| compound | symmetry | case | experiment | theory | lattice parameter a [Å] | length of lattice vector b [Å] | lattice parameter c [Å] | ρ [g/cm3] | average distance from each atom to its closest neighbor [Å] | shortest Zn–X distance (X in the first shell) [Å] |
|---|---|---|---|---|---|---|---|---|---|---|
| FeZn13 | C2/m | -0.8% biaxial strain in the (001) plane | FeZn13 (C2/m): a = 10.862, b = 7.608, c = 5.061 Å (X-ray diffraction, on the paper's own axes); unstrained FeZn13 (monoclinic, C2/m): density 7.18 g/cm³ | PBEsol | 10.49 | 7.371 | 5.013 | 7.901 | 2.519 | 2.506 |